Computed values

With hybrid DFT (HSE06), we obtain for AgBC4N4 [P-43m, No. 215] a computed energy band gap of 6.0 eV. With MS-B86bl, we obtain for FeSi-type CoSi a computed energy band gap of 0.0 eV. Calculations on BaZrO3 [I4/mcm] with evGW0@r²SCAN yield a computed energy band gap of 5.0 eV. Experimentally, BaZrO3 (Pm-3m) has an optical gap of 4.76 eV (assuming an indirect gap, at an unstated temperature, from a Tauc plot of transmission, on a single crystal). Calculations on LaTiPd2 [P4/mmm, No. 123] with hybrid DFT (HSE06) yield a computed energy band gap of 0.0 eV. With hybrid DFT (HSE06), we obtain for CaNiSi2 [P6_3/mmc, No. 194] a computed energy band gap of 0.0 eV. Calculations on Al2CoRh3Ni2 [Fmmm] with DFT (r2SCAN) yield a computed energy band gap of 0.0 eV. With PBEsol+U, we obtain for Ni2TaPO7 [Cm, No. 8] (remark: not the ground state) a computed energy band gap of 3.0 eV. With hybrid DFT (HSE06), we obtain for Cd2Si2PSbAs2 [C2] a computed energy band gap of 1.3 eV. With DFT (LDA), we obtain for AgCu2Al [I-4m2, No. 119] a computed energy band gap of 0.0 eV. Calculations on Cs2KRbSeS [I212121] with hybrid DFT (HSE06) yield a computed energy band gap of 2.7 eV. With RS-DDH, we obtain for Ba3CaSe4 [P4/mmm, No. 123] (-4.5% uniaxial strain along [110], other dimensions held) a computed energy band gap of 3.0 eV. Calculations on YCu3P2 [P-3m1, No. 164] with hybrid DFT (HSE06) yield a computed energy band gap of 0.0 eV.